{"formula": "Cu2Hg3S4", "sg": "C2/c", "xc": "HSE06", "theoretical minimum direct energy gap [eV]": 0.74, "theoretical band gap including spin-orbit coupling [eV]": 0.76}
{"formula": "CuScS2", "sg": "P3m1", "xc": "r²SCAN", "theoretical minimum direct energy gap [eV]": 1.74, "measured": "smallest direct gap 2.3 eV (optical absorption)"}
{"formula": "Ca5UN5", "sg": "C2/m", "xc": "HSE06", "theoretical minimum direct energy gap [eV]": 1.67}
{"formula": "Na2SiO3", "sg": "Cmc21", "xc": "HSE06+D3", "theoretical minimum direct energy gap [eV]": 6.25, "ρ [g cm⁻³]": 2.74, "formation energy ΔEcp relative to the most competing phases [meV atom⁻¹]": -49, "measured": "density 2.614 g/cm³"}
{"formula": "β-SnSe", "sg": "Cmcm", "xc": "HSE06", "theoretical minimum direct energy gap [eV]": 0.66, "measured": "SnSe (orthorhombic, Pnma): smallest direct gap 1.2 eV (300 K)"}
{"formula": "P4S6", "sg": "P21/m", "xc": "HSE06", "theoretical minimum direct energy gap [eV]": 3.00}
{"formula": "In2SeS", "sg": "R3m", "xc": "HSE06", "theoretical minimum direct energy gap [eV]": 1.27, "theoretical band gap including spin-orbit coupling [eV]": 1.26}
{"formula": "BiScTe3", "sg": "R3m", "xc": "HSE06", "theoretical minimum direct energy gap [eV]": 1.34, "theoretical band gap including spin-orbit coupling [eV]": 0.10}
{"formula": "K2PbO3", "sg": "Cmc21", "xc": "HSE06+D3", "theoretical minimum direct energy gap [eV]": 2.93, "theoretical band gap including spin-orbit coupling [eV]": 2.92, "ρ [g cm⁻³]": 5.22, "formation energy ΔEcp relative to the most competing phases [meV atom⁻¹]": 45}
{"formula": "Cs2Zn3S4", "sg": "Ibam", "xc": "HSE06", "theoretical minimum direct energy gap [eV]": 4.09, "theoretical band gap including spin-orbit coupling [eV]": 4.05}
{"formula": "Na2MnSnO4", "sg": "P2/c", "xc": "r2SCAN+U", "theoretical minimum direct energy gap [eV]": 1.63}
{"formula": "high-temperature Ru2Ge3", "xc": "HSE06", "theoretical minimum direct energy gap [eV]": 0.78, "theoretical band gap including spin-orbit coupling [eV]": 0.78, "measured": "band gap 0.34 eV (tetragonal high-temperature phase, high-temperature phase, gap derived from resistivity, resistivity vs temperature), band gap 0.34 eV (tetragonal (high-temperature), high-temperature phase, from resistivity, resistivity vs temperature)"}
{"formula": "PdAsS", "sg": "Pbcn", "xc": "HSE06+D3", "theoretical minimum direct energy gap [eV]": 1.60, "theoretical band gap including spin-orbit coupling [eV]": 1.49, "ρ [g cm⁻³]": 6.29, "formation energy ΔEcp relative to the most competing phases [meV atom⁻¹]": -13}
{"formula": "galena (PbS)", "sg": "Fm-3m", "xc": "HSE06", "theoretical minimum direct energy gap [eV]": 0.84, "theoretical band gap including spin-orbit coupling [eV]": 0.33, "measured": "smallest direct gap 0.41 eV (rocksalt, 300 K, direct), band gap 0.42 eV (300 K)"}
{"formula": "pyrochlore Bi2Sn2O7", "xc": "r²SCAN", "theoretical minimum direct energy gap [eV]": 3.47}
{"formula": "In2Se2S", "sg": "R3m", "xc": "HSE06", "theoretical minimum direct energy gap [eV]": 1.59, "theoretical band gap including spin-orbit coupling [eV]": 1.43}
{"formula": "LaCoN3", "sg": "C2/m", "xc": "r2SCANh", "theoretical minimum direct energy gap [eV]": 1.57, "theoretical band gap including spin-orbit coupling [eV]": 1.43, "ρ [g cm⁻³]": 5.09, "formation energy ΔEcp relative to the most competing phases [meV atom⁻¹]": 100}
{"formula": "CdGaSbTe", "sg": "R3m", "xc": "HSE06", "theoretical minimum direct energy gap [eV]": 0.60, "theoretical band gap including spin-orbit coupling [eV]": 0.33}
{"formula": "Gd2OSe2", "sg": "Pnma", "xc": "HSE06", "theoretical minimum direct energy gap [eV]": 2.50, "theoretical band gap including spin-orbit coupling [eV]": 2.41}
{"formula": "Fe5Si3O12", "sg": "Cc", "xc": "HSE06", "theoretical minimum direct energy gap [eV]": 2.11}
{"formula": "half-Heusler NbRuSb", "xc": "r2SCAN+rVV10", "theoretical minimum direct energy gap [eV]": 1.76}
{"formula": "CuNb3O8", "sg": "P21/c", "xc": "r²SCAN", "theoretical minimum direct energy gap [eV]": 0.93, "theoretical band gap including spin-orbit coupling [eV]": 0.83, "measured": "smallest direct gap 1.45 eV (powder, optical absorption edge), band gap 1.3 eV (300 K)"}
{"formula": "CuInSnS4", "sg": "P4322", "xc": "HSE06", "theoretical minimum direct energy gap [eV]": 1.93, "theoretical band gap including spin-orbit coupling [eV]": 1.75, "measured": "CuInSnS4 (I-4): band gap 1.4 eV (nanostructure, UV-vis absorption); CuInSnS4 (alloy, Fd-3m): band gap 1.58 eV (80 K, photoluminescence)"}
{"formula": "Ag3NSeO3", "sg": "R3c", "xc": "HSE06", "theoretical minimum direct energy gap [eV]": 2.01, "theoretical band gap including spin-orbit coupling [eV]": 1.84}